DFT (LDA) gives ordered Na₀.₇₅Li₀.₂₅S (P3̄m1, trigonal) (+1.2% biaxial strain in the (0001) plane) an E_strained − E_unstrained of 1.534 meV atom⁻¹ and a mean in-plane stress σ_∥ (positive = tensile) of 1.068 GPa.

HSE06@PBE predicts that Hf₃SiO₈ (Immm, orthorhombic) (-0.75% biaxial strain in the (100) plane) has a calculated band gap of 4.6 eV.

DFT (r2SCAN) gives NbVC₂ (P6̄m2, hexagonal) a magnetization M of 0.3 Bohr magnetons per atom.

DFT-PBE predicts that WC-type CrC (P-6m2) (-1% biaxial strain in the (0001) plane) has an average DOS within approximately ±0.2 eV of the Fermi level of 0.322 states/eV per atom, a mean magnitude of the group velocity on the Fermi surface of 3.677 10⁵ m/s, an E_strained − E_unstrained of 3.440 meV atom⁻¹ and a mean in-plane stress σ_∥ (positive = tensile) of -6.975 GPa.

DFT-PBE predicts that Zn₃Mg₄O₇ (R3m, rhombohedral) (at 4 GPa) has a volume change of -2.381 %.

DFT-PBE gives ScSi₂NbO₈ (I4̄m2, tetragonal) (+1.2% biaxial strain in the (001) plane) (remark: doubtful) a m_e* of 2.14 mₑ.

DFT-PBE gives cubic TiPbO₃ (Pm3̄m, cubic) a mass density of 8.051 g cm⁻³, an average nearest-neighbour interatomic distance of 2.149 Å, an a of 3.969 Å and a Ti-site bond length averaged over the 6 nearest neighbours of 1.984 Å. As measured, TiPbO3 (Pm-3m) has a = 3.96 Å (cubic perovskite). As measured, TiPbO3 (P4mm) has a density of 7.9 g/cm³ (single crystal).

GW (G0W0 from PBE) predicts that ordered Ga₀.₇₅Al₀.₂₅N (P3m1, trigonal) has a calculated lowest direct band-gap energy E_dir of 3.605 eV. In experiments on Ga0.75Al0.25N (alloy, P63mc), the band gap is 3.95 eV (film, 106 nm, 300 K, spectroscopic ellipsometry).

PBE+D3(BJ) gives GaAsS₂Se₂ (Pm, monoclinic) an average DOS within approximately ±0.2 eV of the Fermi level of 0.490 states/eV per atom.

DFT (LDA) predicts that WC-type MoP has an average DOS within approximately ±0.2 eV of the Fermi level of 0.379 states/eV per atom and a mean magnitude of the group velocity on the Fermi surface of 6.383 10⁵ m/s.

DFT-PBEsol gives Sn₃Se₂Te (P3̄m1, trigonal) (+1.5% biaxial strain in the (0001) plane, other dimensions held) a lowest Γ-point phonon frequency excluding acoustic modes (imaginary reported as negative) of -25.57 cm^-1.

WC gives NbNaO₃ (R3m, rhombohedral) (remark: doubtful: it includes the strain energy of another functional's geometry) an E_f of -2.5 eV/atom. Measurements on NbNaO3 (Pbcm) find a formation enthalpy of -1315.9 kJ/mol (298 K).

DFT-PBE predicts that wurtzite AlSb (P6₃mc, hexagonal) (-1% biaxial strain in the (10-10) plane) has a lattice parameter c of 7.161 Å, a mass density of 4.141 g cm⁻³, an average nearest-neighbour interatomic distance of 2.682 Å, a minimum first-shell coordination distance d_min of Al of 2.682 Å, a longest Al–neighbour distance in the first coordination sphere of 2.692 Å and an ε_⊥ (normal to the (101̄0) plane) of 0.636 %. In experiments on unstrained AlSb (F-43m), the density is 4218 kg/m³ (298 K).

hybrid DFT (HSE06) gives TaAlO₄ (P4̄m2, tetragonal) a calculated lowest direct band-gap energy E_dir of 4.492 eV.

DFT (r2SCAN) gives Al₂Sc₂YN₅ (Cm, monoclinic) (remark: doubtful: it includes the strain energy of another functional's geometry) an E_f of -1.7 eV/atom.

DFT-PBEsol gives MoNbO₅ (Amm2, orthorhombic) (+1% biaxial strain in the (010) plane) a volume per atom of 14 Å^3/atom.

PET-OMat-S (machine-learned potential) predicts that Ru₄Ge₃C (R3, rhombohedral) (+1% uniaxial strain along [0001]) has a volume per atom of 14 Å^3/atom.

DFT-PBEsol predicts that Mn (Im3̄m, cubic) (remark: not the ground state) has a magnetization M of 0.8 Bohr magnetons per atom.

WC gives Al2GaN3 (I4/mmm) a m_e* of 0.46 mₑ.

DFT-PBE predicts that GaInO₃ (P6₃/mmc, hexagonal) (+0.8% biaxial strain in the (0001) plane) has a volume per atom of 12 Å^3/atom. As measured, unstrained GaInO3 (P63/mmc) has a volume of 11.42 Å³/atom (diffraction).

DFT-PBEsol gives ordered NbAs₀.₅P₀.₅ (Imm2, orthorhombic) (+1.5% uniaxial strain along [001], other dimensions held) (remark: doubtful) an average DOS within approximately ±0.2 eV of the Fermi level of 0.184 states/eV per atom.

MACE-MPA-0 (machine-learned potential) predicts that BAlSb₂ (R3m, rhombohedral) (+1% biaxial strain in the (0001) plane, other dimensions held) has an E_strained − E_unstrained of 1.765 meV atom⁻¹ and a mean in-plane stress σ_∥ (positive = tensile) of 1.165 GPa.

PBE0@PBE predicts that ZrHfCaBaO₆ (I4̄, tetragonal) (+1% biaxial strain in the (100) plane) has a calculated band gap of 6.3 eV.

PET-MAD-S 1.6 (machine-learned potential) predicts that TaNbO5 (I4mm) (remark: without LO-TO splitting) has a highest Γ-point phonon frequency of 1035 cm^-1.

r²SCAN+D3(BJ) predicts that PtHfSe₂Te₂ (P2/m, monoclinic) (at 4 GPa) has a volume per atom of 24 Å^3/atom.

WC predicts that HgZn₂MgSe₄ (Pmm2, orthorhombic) (-0.5% biaxial strain in the (001) plane) has a calculated band gap of 0.5 eV.

PET-OMat-S (machine-learned potential) predicts that NiFe₃B₂ (Fmm2, orthorhombic) has an E_f of -0.3 eV/atom.

rVV10 predicts that ReWSe₂Te₂ (P3m1, trigonal) has a magnetization M of 0.1 Bohr magnetons per atom.

DFT-PBEsol gives NiIrDy₂ (Fm3̄m, cubic) (+1% uniaxial strain along [001]) a mass density of 12.81 g cm⁻³, an average nearest-neighbour interatomic distance of 2.894 Å, a minimum first-shell coordination distance d_min of Ni of 2.894 Å, a longest Ni–neighbour distance in the first coordination sphere of 2.894 Å and a mean strain normal to the load axis of -0.297 %.

DFT-PBE gives MnMg₄O₅ (I4/mmm, tetragonal) an average DOS within approximately ±0.2 eV of the Fermi level of 0.039 states/eV per atom, a spin polarization P close to the Fermi level of 25.96 % and a max. atomic spin moment m_s of 4.694 μB.

DFT-PBE predicts that Co₃Ru₃Nb₂ (P4̄m2, tetragonal) (remark: doubtful: it includes the strain energy of another functional's geometry) has an E_f of -0.1 eV/atom.

DFT (r2SCAN) gives CoY₂SrO₅ (Immm, orthorhombic) (spins alternating (110) planes) a max. atomic spin moment m_s of 2.340 μB.